DFT results

According to DFT (PBEsol), LiBiO3 (space group R-3c) has an a of 5.404 angstrom, a unit-cell parameter c of 14.22 angstrom, a density ρ of 7.308 g/cm³, a mean NN distance of 1.952 angstrom and an average distance d_avg from Li to the 3 nearest atoms of 1.912 angstrom.

According to r2SCAN meta-GGA, B2 MgPd has an a of 3.155 angstrom. Experimentally, it has a = 3.16 Å (diffraction).

According to DFT (PBEsol), a cobalt substitutional on palladium (Co_Pd) (next to 4 Ni and 8 Pd) in Pd₃Ni₅ (space group Pm, monoclinic) (with 16.7% cobalt) has an a of 4.428 angstrom, a unit-cell edge length b of 2.592 angstrom, a unit-cell parameter c of 8.309 angstrom, an average distance from the impurity site to the 12 nearest atoms of 2.595 angstrom and a per-atom volume change ΔV/V0 of -2.362 %.

At the DFT (PBEsol) level, Ba₂FeNbO₆ (space group P4/mmm, tetragonal) (remark: not the ground state) shows an a of 3.985 angstrom and a unit-cell parameter c of 8.204 angstrom.